Calculated properties

Experimentally, B6Ca (Pm-3m) has a Young's modulus of 452 GPa (B6Ca type). GGA-PBEsol gives B$_{6}$Ca (Pm$\bar{3}$m, no. 221) a modulus of elasticity in shear (isotropic) of 84.0 GPa, an E (polycrystalline average) of 213 GPa, an isotropic transverse contraction ratio of 0.269, a C11 of 444 GPa, a C12 of 8.2 GPa and a C13 of 8.2 GPa.

When Fe2MnSi (Fm-3m) is measured, the ordered moment is 2.3 μB (L2_1 full Heusler, for Mn, neutron diffraction). r2SCAN+D4 predicts that full-Heusler Fe$_{2}$MnSi has a Fe spin moment of 0.87 μ_B and a Mn spin moment of 2.74 μ_B.

r2SCAN+rVV10 predicts that C15 LaRu$_{2}$ (Fd$\bar{3}$m, no. 227) has a magnetic moment of 0.10 Bohr magnetons per atom.

In the lab, Ga5O12Y3 (Ia-3d) shows a C44 of 95.47 GPa (ultrasonic velocities). MS2 gives yttrium gallium garnet (Ga$_{5}$O$_{12}$Y$_{3}$) a C33 of 277 GPa, a C44 of 89.2 GPa and a C66 of 89.2 GPa.